Calculated properties

| formula | space group | case | method | computed band gap [eV] | observed |
|---|---|---|---|---|---|
| Ge6SSe2Te3 | C2/m, #12 | at 1.5 GPa | DFT (PBEsol) | 0.00 | - |
| ZrHfO4 | Pc, #7 | +1.5% equibiaxial strain in (100), other strain components zero | vdW-DF | 3.80 | - |
| Mo2W3 | C2/m, #12 | +2% equibiaxial strain in (010), other strain components zero | DFT (PBE) | 0.00 | - |
| GaIn3As4 | R3m, #160 | - | WC | 0.00 | GaIn3As4 (alloy, F-43m): band gap 0.57 eV (13 K, photoluminescence) |